Simulation summary

Formula	Symmetry	Case	lab value	Theory	Remark	Result
Al2Pt	P4/mmm	-	-	PBE	-	density of electronic states g(E) within roughly 0.2 eV on either side of the Fermi level 0.415 states/eV per atom; average Fermi velocity 8.099 10⁵ m/s
H$_{12}$CuSnN$_{2}$O$_{6}$	No. 2	+3% biaxial strain in the (100) plane	-	MS2	doubtful	harmonic mean of the directional hole effective masses 3.370 m0
hawleyite (cadmium sulfide)	-	at 2 GPa	CdS (hexagonal, P63mc) at ambient pressure: size of the birefringence 0.023 (at 589 nm)	PBEsol	-	refractive index difference n$_{e}$ − n$_{o}$ 0.000
In2AlGaN3As	Amm2	-	-	PBEsol	-	atomic volume 15.9 Å^3/atom
KCuH$_{3}$	No. 140	+2.4% uniaxial strain along [110]	-	WC	doubtful: it relaxed to a cell whose proportions differ from the given one's by over 8%	elastic strain energy -2.249 meV per atom; uniaxial stress (tension positive) 0.085 GPa
ordered Hf$_{0.5}$Ti$_{0.5}$GeSi	No. 22	+1.2% biaxial strain in the (001) plane	-	PBE	-	longest Hf bond length in the first coordination shell 2.931 Å; perpendicular strain ε$_{⊥}$ along the (001) normal -0.533 %
C$_{2}$Si	No. 156	-	-	GW (G₀W₀@LDA)	-	theoretical lowest direct bandgap 3.933 eV
Pd$_{2}$Au$_{3}$Cu$_{2}$Si$_{3}$	No. 10	-	-	PBE	doubtful	density of electronic states g(E) within roughly 0.2 eV on either side of the Fermi level 0.306 states/eV per atom
AuSn8Sb	C222	-	-	revTPSS	doubtful: it includes the strain energy of another functional's geometry	ΔH$_{f}$ -0.06 eV/atom
Ta$_{2}$O$_{5}$ (tantalum pentoxide)	No. 139	at 2.5 GPa	Ta2O5 (Amm2) at ambient pressure: band gap 4.0 eV (powder, diffuse reflectance)	PBE	-	theoretical lowest direct bandgap 1.788 eV
MnFe$_{2}$	No. 12	-	-	MEAM (force field)	doubtful	atomic volume 12.0 Å^3/atom
Zn$_{3}$Ga$_{2}$O$_{6}$	No. 160	+2% biaxial strain in the (0001) plane	-	PBE	-	elastic strain energy 7.405 meV per atom; ⟨σ$_{∥}$⟩ (tension positive) 5.124 GPa
ZrSi$_{7}$C$_{8}$	No. 6	-	-	PET-OMAD-S+D3(BJ) (machine-learned potential)	-	isotropic shear modulus μ (Hill approximation) 121.2 GPa; Young's modulus (Voigt–Reuss–Hill average) 303.3 GPa; polycrystalline Poisson's ratio ν (Hill average) 0.251; longitudinal acoustic velocity (polycrystalline average) 9.960 km/s; transverse sound velocity v$_{t}$ of the polycrystalline aggregate 5.741 km/s; elastic Debye temperature θ$_{D}$ 857.6 K
CaMg$_{2}$N$_{2}$ (calcium magnesium nitride)	No. 164	-	-	PET-OMAD-S (machine-learned potential)	-	isotropic shear modulus μ (Hill approximation) 77.75 GPa; Young's modulus (Voigt–Reuss–Hill average) 188.4 GPa; single-crystal elastic constant C11 225.5 GPa; single-crystal elastic constant C12 69.18 GPa; single-crystal elastic constant C13 58.19 GPa; single-crystal elastic constant C33 170.1 GPa
YSc$_{4}$N$_{5}$	No. 166	-1.6% biaxial strain in the (10-10) plane	-	PBEsol	-	theoretical bandgap 0.00 eV
ordered Hf$_{0.5}$Zr$_{0.5}$WMo	No. 44	+0.75% biaxial strain in the (001) plane	-	vdW-DF-C09	-	theoretical bandgap 0.00 eV
Pb$_{3}$Ge$_{2}$Sn	No. 156	-	-	PET-OMAD-S (machine-learned potential)	-	atomic volume 33.6 Å^3/atom
LiRh	No. 187	-3% biaxial strain in the (0001) plane	-	PBEsol	-	density of electronic states g(E) within roughly 0.2 eV on either side of the Fermi level 0.658 states/eV per atom; average Fermi velocity 4.898 10⁵ m/s; elastic strain energy 35.35 meV per atom; ⟨σ$_{∥}$⟩ (tension positive) -15.47 GPa
Ta$_{5}$WN$_{3}$	No. 8	-2% biaxial strain in the (100) plane	-	r2SCAN	-	atomic volume 12.8 Å^3/atom
AsPN$_{2}$F$_{4}$	No. 8	-	-	PET-MAD-S 1.6+D3(BJ) (machine-learned potential)	-	ΔH$_{f}$ -1.52 eV/atom
TiSiO4	Cmmm	+0.8% biaxial strain in the (001) plane	-	HSE06	-	theoretical lowest direct bandgap 2.645 eV
LiTl$_{3}$Ga$_{3}$Bi	No. 99	+3.6% shear strain between [110] and [001]	-	SevenNet-0 (machine-learned potential)	-	elastic strain energy -0.716 meV per atom; tangential stress 0.080 GPa
Zr$_{2}$SnPtSe$_{8}$	-	sheet	-	PBE	-	EA 5.18 eV
Ba$_{2}$PbTiO$_{6}$	No. 25	-2.4% uniaxial strain along [100]	-	PET-OMAD-S (machine-learned potential)	-	atomic volume 14.3 Å^3/atom
B2 CoFe	No. 221	-	CoFe (phase not stated): band gap 0 eV (metallic, no gap)	WC	-	theoretical bandgap 0.00 eV
Mo₂ReS₅Se	-	2D slab	-	LDA	-	density of electronic states g(E) within roughly 0.2 eV on either side of the Fermi level 0.484 states/eV per atom
Mn$_{2}$CoPt	No. 123	on the lattice of Mn2CoNi	-	TPSS	-	magnetic moment 2.20 μB per atom
Fe4Co3Pt	P4/mmm	-1% biaxial strain in the (100) plane	-	EAM (force field)	-	atomic volume 11.4 Å^3/atom
hcp Hf	P63/mmc	+1% uniaxial strain along [11-20]	-	PBE	-	density of electronic states g(E) within roughly 0.2 eV on either side of the Fermi level 0.791 states/eV per atom; average Fermi velocity 4.002 10⁵ m/s; elastic strain energy 0.921 meV per atom; uniaxial stress (tension positive) 1.371 GPa
ordered Na$_{0.5}$Li$_{0.5}$S	No. 194	-	-	PET-OMAD-S (machine-learned potential)	-	atomic volume 19.0 Å^3/atom
Lu3ZrTe4	Pm-3m	-	-	PET-OMAD-S (machine-learned potential)	without LO-TO splitting	highest-frequency Γ mode without LO–TO splitting 153 cm-1
alpha-LiAlO2	R-3m	-	-	HSE06@PBE	-	theoretical bandgap 8.01 eV